anti-Ruddlesden-Popper Ba4Sb2O (uniaxially strained by -3% along [110]) was studied in PBE+D3(BJ), where its volume equals 34.9 Å³ per atom. In experiments on unstrained Ba4Sb2O (I4/mmm), the volume is 33.55 Å³/atom (diffraction).

GeS [Fm-3m] (at the lattice parameters of GeSe) was studied in LDA, where its longitudinal speed of sound in a polycrystal equals 4.993 km/s, its transverse speed of sound in a polycrystal equals 3.229 km/s and its elastic Debye temperature equals 382.4 K.

VMn3Al2 [R-3c] was studied in PBE, where its net moment equals 0.65 μB per atom.

MgTe3 (magnesium telluride) [P-421m] was studied in PET-OMat-S (machine-learned potential), where its elastic constant C44 equals 2.29 GPa and its Poisson's ratio (Hill average) equals 0.288.

Within PBEsol, NaSnS2 (sodium tin sulfide) [Fd-3m] is found to have a density of 3.981 g/cm³, a mean distance to the nearest neighbour of 2.752 Å and a lattice constant a of 11.12 Å.

CoPtSi2 (cobalt platinum silicide) [P21] (+1.5% equibiaxial strain in (010)) was studied in PBEsol, where its volume equals 12.6 Å³ per atom.

Li2HfWO6 (lithium hafnium tungsten oxide) [C2] (uniaxially strained by -1.6% along [001]) was studied in CHGNet 0.3.0 (machine-learned potential), where its volume equals 12.5 Å³ per atom.

Within r2SCAN, cubic RuSrO3 [Pm-3m] (remark: doubtful) is found to have a density of states within about 0.2 eV of the Fermi level of 0.236 states/eV per atom and a largest spin moment on one atom of 1.515 μB. In the lab, RuSrO3 (Pnma) shows an ordered moment of 1.4 μB (for Ru, neutron powder diffraction).

Within PBE, GaPb intermetallic [R-3m] (at the lattice parameters of AlPb) is found to have a density of states within about 0.2 eV of the Fermi level of 0.447 states/eV per atom and a mean Fermi velocity of 12.29 10⁵ m/s.

α-rhombohedral B (-2.4% equibiaxial strain in (10-10)) was studied in PBEsol (remark: without LO-TO splitting), where its top optical phonon equals 1254 cm⁻¹.

TaScSe2Te2 [P-6m2] was studied in PBE+D3(BJ), where its volume equals 24.7 Å³ per atom.

Within r2SCAN+D3(BJ), Hf2S2SeTe [P3m1] is found to have an energy of formation of -1.37 eV per atom.

Nb2SSe3 [P3m1] was studied in HSE06, where its calculated band gap equals 0.00 eV.

Au3Ga3Sn2 intermetallic [Pmm2] was studied in PBE (remark: doubtful), where its lattice constant a equals 4.765 Å, its lattice constant c equals 5.024 Å and its mean distance from the Sn site to its first shell of neighbours equals 2.991 Å.

Fe7Pt8Mn intermetallic [Cmmm] was studied in PBE, where its net moment equals 1.64 μB per atom.

WCo2 intermetallic [Fd-3m] was studied in PBEsol, where its density equals 14.37 g/cm³, its mean distance to the nearest neighbour equals 2.443 Å, its lattice constant a equals 6.534 Å and its mean distance from the W site to its 16 nearest neighbours equals 2.739 Å.

Within PET-MAD-S 1.6 (machine-learned potential), Sn2Si3CGe4 [R3m] is found to have a volume of 21.8 Å³ per atom.

Within PBE, PtPd2NiGe2 (platinum palladium nickel germanide) [P-4m2] is found to have a density of 11.26 g/cm³, a mean distance to the nearest neighbour of 2.464 Å, a lattice constant a of 3.742 Å, a lattice constant c of 6.443 Å and a mean distance from the Pt site to its 8 nearest neighbours of 2.569 Å.

PbSb2O6 [R-3m] was studied in MS2 (remark: doubtful: it includes the strain energy of another functional's geometry), where its energy of formation equals -1.43 eV per atom.

Within PW91, rutile VO2 [P42/mnm] (+2% uniaxial strain along [001]) is found to have a density of states within about 0.2 eV of the Fermi level of 0.520 states/eV per atom, a spin polarisation near the Fermi level of 98.49 % and a largest spin moment on one atom of 0.929 μB.

Within SevenNet-0 (machine-learned potential), NaCl-type SrTe is found to have a volume of 38.1 Å³ per atom.

Within PBE, WSiC2 [P63mc] is found to have a density of states within about 0.2 eV of the Fermi level of 0.365 states/eV per atom.

Ga3AlN4 (gallium aluminum nitride) [P3m1] (+1% equibiaxial strain in (0001)) was studied in LDA, where its calculated band gap equals 2.47 eV. In experiments on Al0.25Ga0.75N (alloy, amorphous), the optical gap is 4.1 eV (film, from transmission cutoff near 300 nm, UV-visible transmission).

IrPd5GeSi2 [Amm2] (-3% equibiaxial strain in (010)) was studied in r2SCAN, where its lattice constant a equals 3.605 Å, its lattice constant b equals 11.36 Å, its lattice constant c equals 6.339 Å, its density equals 10.91 g/cm³, its mean distance to the nearest neighbour equals 2.436 Å and its shortest distance from Si to its first shell of neighbours equals 2.339 Å.